{"formula": "Bi4Al2Ba3", "sg": "C2/c", "xc": "r2SCAN+rVV10", "average electron effective mass [m0]": 0.43}
{"formula": "ferric arsenate", "sg": "Imma", "xc": "r2SCAN+U", "atomic volume [Å3/atom]": 13, "expt.": "volume = 13.14 Å³/atom (293 K, diffraction)"}
{"formula": "BiInNi", "sg": "F-43m", "xc": "DFT (r2SCAN)", "remark": "metallic, and in good metals electrons carry most of the heat", "K/μ": 2.77, "longitudinal sound velocity [km s⁻¹]": 3.52, "transverse sound velocity [km s⁻¹]": 1.74, "average elastic wave velocity v_m [km s⁻¹]": 1.95, "Debye temperature (Θ_D) [K]": 209, "minimum lattice contribution to the thermal conductivity [W/m-K]": 0.50}
{"formula": "TlPaBr6", "sg": "R-3", "xc": "hybrid DFT (HSE06)", "calculated band gap E_g [eV]": 3.0}
{"formula": "AlAg2LiF6", "sg": "Fm-3m", "xc": "DFT (r2SCAN)", "formation energy from the elements [eV per atom]": -2.7}
{"formula": "SnLaKSe4", "sg": "P21", "xc": "r2SCAN+rVV10", "average volume of potassium atoms by Bader partitioning [Å³]": 22.4, "average volume of lanthanum atoms by Bader partitioning [Å³]": 22.4, "average volume of tin atoms by Bader partitioning [Å³]": 19.8, "average volume of selenium atoms by Bader partitioning [Å³]": 38.4}
{"formula": "Sc2Rh5GaB2", "sg": "P4/mbm", "xc": "DFT (r2SCAN)", "density of states at the Fermi level [per eV per atom]": 0.25}
{"formula": "MoLaBa2O6", "sg": "C2/m", "xc": "r2SCAN+U", "magnetic moment per atom [μB per atom]": 0.0}
{"formula": "TmSCl", "sg": "Pmmn", "xc": "r2SCAN+rVV10", "5d-projected electron count per Tm site in the occupied bands": 1.7, "3p-projected electron count per S site in the occupied bands": 4.7, "occupied S 3p band centre relative to the VBM [eV]": -1.50, "3p-projected electron count per Cl site in the occupied bands": 5.4, "occupied Cl 3p band centre relative to the VBM [eV]": -2.55}
{"formula": "Fe4MoTi5", "sg": "P4/mmm", "xc": "DFT (r2SCAN)", "intensity reflection coefficient at 450 nm [%]": 59, "intensity reflection coefficient at 550 nm [%]": 59, "intensity reflection coefficient at 633 nm [%]": 60, "intensity reflection coefficient at 650 nm [%]": 59}
{"formula": "AuCoSe4", "sg": "P2/m", "xc": "DFT (r2SCAN)", "imaginary part of the interband dielectric function at 3 eV": 14, "imaginary part of the interband dielectric function at 5 eV": 5.9}
{"formula": "Cu3PtCa4", "sg": "Pmm2", "xc": "DFT (r2SCAN)", "DOS(E_F) (with SOC) [per eV per atom]": 0.39, "cohesive energy E_c including the spin-orbit interaction [eV per atom]": 3.49}
{"formula": "ordered K0.5Li1.5NpS3", "sg": "C2/m", "xc": "hybrid DFT (HSE06)", "calculated smallest valence-to-conduction band separation at the same k-point [eV]": 2.22}
{"formula": "Na2NiNpO6", "sg": "I4/mmm", "xc": "r2SCAN + spin-orbit coupling", "spin magnetization [T]": 0.10}
{"formula": "Al5Zn3Ba2", "sg": "P-4m2", "xc": "DFT (r2SCAN)", "ρλ along the worst axis [×10⁻¹⁶ Ω m²]": 26.9}
{"formula": "sodium indium tungstate", "sg": "P2/c", "xc": "DFT (r2SCAN)", "energy above the convex hull [meV atom⁻¹]": 0.0, "cohesive energy of the solid [eV per atom]": 5.78, "theoretical density [g/cc]": 7.10, "ΔE_f with SOC [eV per atom]": -2.254, "expt.": "density = 7.01 g/cm³ (single crystal)"}
{"formula": "LiBiB2O5", "sg": "C2/c", "xc": "DFT (r2SCAN)", "formation energy from the elements [eV per atom]": -2.2}
{"formula": "AuAgBa", "sg": "P-6m2", "xc": "DFT (r2SCAN)", "average volume of barium atoms by Bader partitioning [Å³]": 27.6, "average volume of silver atoms by Bader partitioning [Å³]": 27.2, "average volume of gold atoms by Bader partitioning [Å³]": 32.0}
{"formula": "Ge3Se2S", "sg": "C2/m", "xc": "DFT (r2SCAN)", "imaginary part of the interband dielectric function at 0.5 eV": 7.0, "imaginary part of the interband dielectric function at 0.75 eV": 14, "imaginary part of the interband dielectric function at 1 eV": 21, "imaginary part of the interband dielectric function at 1.25 eV": 34, "imaginary part of the interband dielectric function at 1.5 eV": 48, "imaginary part of the interband dielectric function at 2 eV": 54}
{"formula": "Ca2SrGe6", "sg": "P6/mmm", "xc": "DFT (r2SCAN)", "Ca NQCC (absolute value) [MHz]": 0.255, "highest pure quadrupole resonance frequency of calcium [MHz]": 0.055, "electric field gradient (EFG) V_zz at germanium nuclei [×10²¹ V/m²]": -6.45, "quadrupole asymmetry parameter for germanium": 0.21, "Ge NQCC (absolute value) [MHz]": 30.6, "highest pure quadrupole resonance frequency of germanium [MHz]": 5.07}
{"formula": "CrBiCa2O6", "sg": "P21/m", "xc": "r2SCAN+U", "Cr–O nearest-neighbor distance [Å]": 2.02, "Bi–O nearest-neighbor distance [Å]": 2.08, "Ca–O nearest-neighbor distance [Å]": 2.29}
{"formula": "HfZr2NiAg2Al3", "sg": "Amm2", "xc": "DFT (r2SCAN)", "density of states at the Fermi level [per eV per atom]": 0.42}
{"formula": "ordered Cs0.5Li0.5GdS2", "sg": "Cmcm", "xc": "r2SCAN+rVV10", "5p-projected electron count per Cs site in the occupied bands": 6.0, "occupied Cs 5p band centre relative to the VBM [eV]": -7.02, "5d-projected electron count per Gd site in the occupied bands": 1.8, "4f-projected electron count per Gd site in the occupied bands": 7.1, "occupied Gd 4f band centre relative to the VBM [eV]": -3.97, "3p-projected electron count per S site in the occupied bands": 4.9}
{"formula": "Ga2La3", "sg": "P4/mbm", "xc": "DFT (r2SCAN)", "5d-projected electron count per La site in the occupied bands": 2.1, "lanthanum 5d band centre (filled states only, Fermi level at zero) [eV]": -1.20, "4f-projected electron count per La site in the occupied bands": 0.1, "lanthanum 4f band centre (filled states only, Fermi level at zero) [eV]": -0.73, "4s-projected electron count per Ga site in the occupied bands": 1.2, "gallium 4s band centre (filled states only, Fermi level at zero) [eV]": -5.78}